Crystal; Symmetry; Case; Theory; Remark; V/N [Å³/atom]; experimental value
orthorhombic La₂Ti₂O₇; Cmc2₁, orthorhombic; -; MACE-MPA-0 (machine-learned potential); -; 13; La2Ti2O7 (P21): volume = 12.65 Å³/atom (diffraction)
InNi3; I4/mmm; -; DFT-PBEsol; -; 12; -
monoclinic WO3; P21/c; -1.6% uniaxial strain along [001]; DFT-PBE; doubtful: the cells may differ in a second way, such as a distortion that only some of them made, so their differences needn't come from the stated change; 14; unstrained WO3 (P21/c): volume = 13.22 Å³/atom (diffraction)
WVC₂; Pmm2, orthorhombic; -; TPSS; -; 10; -
WTi₃O₈; C222, orthorhombic; -; SevenNet-l3i5 (machine-learned potential); -; 12; -
fcc Ir; -; -; GFN1-xTB (tight binding); -; 15; volume = 14.15 Å³/atom (diffraction)
K2NiF4-type Sr₂ZrO₄; -; +0.5% uniaxial strain along [110]; rigid-ion Morse (force field); -; 16; -
MoReS3Se; P3m1; -; PBE+D3(BJ); -; 18; -
ZrTi₃N₄; Cmmm, orthorhombic; +0.8% biaxial strain in the (001) plane; PET-MAD-S 1.6 (machine-learned potential); -; 10; -
CuSbTe2; R-3m; -; DFT-PBEsol; -; 25; -
YScGa₂O₆; P2₁/c, monoclinic; -2% biaxial strain in the (001) plane; DFT-PBEsol; -; 11; -
anatase HfO₂; I4₁/amd, tetragonal; +0.5% biaxial strain in the (001) plane; vdW-DF; -; 15; unstrained HfO2 (P21/c): volume = 11.53 Å³/atom (diffraction)
cubic perovskite NaTaO₃; -; +3% biaxial strain in the (001) plane; DFT (LDA); -; 13; unstrained NaTaO3 (Pm-3m): volume = 12.15 Å³/atom (diffraction)
InGaTe₂; I222, orthorhombic; -3% biaxial strain in the (001) plane; vdW-DF-C09; -; 29; -
Cs2CuF4; I4/mmm; -; DFT (LDA); -; 17; -
MgTi₁₁Si₈; P4/m, tetragonal; -1.6% biaxial strain in the (001) plane; DFT-PBE; -; 15; -
BiCl3; Pm-3m; -1% biaxial strain in the (001) plane; DFT-PBEsol; -; 38; unstrained BiCl3 (Pna21): volume = 27.58 Å³/atom (diffraction)
GdRuAl₃; Pm3̄m, cubic; -; PBE+U; -; 18; -
BaSrTi2O6; P4/mmm; -; LAK; -; 13; -
CuAu-type LiBi; -; +2.4% uniaxial strain along [100]; DFT (LDA); doubtful: the k-mesh, or the interpolation on it, may be too coarse; 22; -
zircon ThGeO₄; -; -; r²SCAN+rVV10; -; 14; volume = 14.24 Å³/atom (diffraction)
TaTiRu₂Co₂; Imm2, orthorhombic; -; rev-vdW-DF2; -; 14; -
SnZnS₂; P4̄m2, tetragonal; -; DFT (r2SCAN); -; 26; -
La₂NiAl₈; P4/mmm, tetragonal; -; DFT-PBE; -; 20; -
TiBiFe₂O₆; R3, rhombohedral; +1% biaxial strain in the (0001) plane; CHGNet 0.3.0 (machine-learned potential); -; 12; -
TaNbN₂; Pm, monoclinic; +2% uniaxial strain along [100]; DFT (r2SCAN); -; 12; -
TiO₂; P3₂21, trigonal; +0.8% biaxial strain in the (0001) plane; GFN1-xTB (tight binding); -; 17; unstrained TiO2 (P42/mnm): volume = 10.38 Å³/atom (diffraction)
W₂S₃Se; P3̄m1, trigonal; -; r²SCAN+D3(BJ); -; 19; -
Mn₅Si₃; P6₃/mcm, hexagonal; +2% uniaxial strain along [11-20]; MACE-MPA-0 (machine-learned potential); -; 12; unstrained Mn5Si3 (P63/mcm): volume = 12.38 Å³/atom (diffraction)
Y₃NbO₇; Cmmm, orthorhombic; -; DFT-PBE; -; 14; -
TiTaNb5N7; I4mm; at 2 GPa; PET-MAD-S 1.6 (machine-learned potential); -; 11; -
beta-Pt₂Si; -; +1.5% uniaxial strain along [1-100]; MACE-MPA-0 (machine-learned potential); -; 15; unstrained Pt2Si (I4/mmm): volume = 15.49 Å³/atom (diffraction)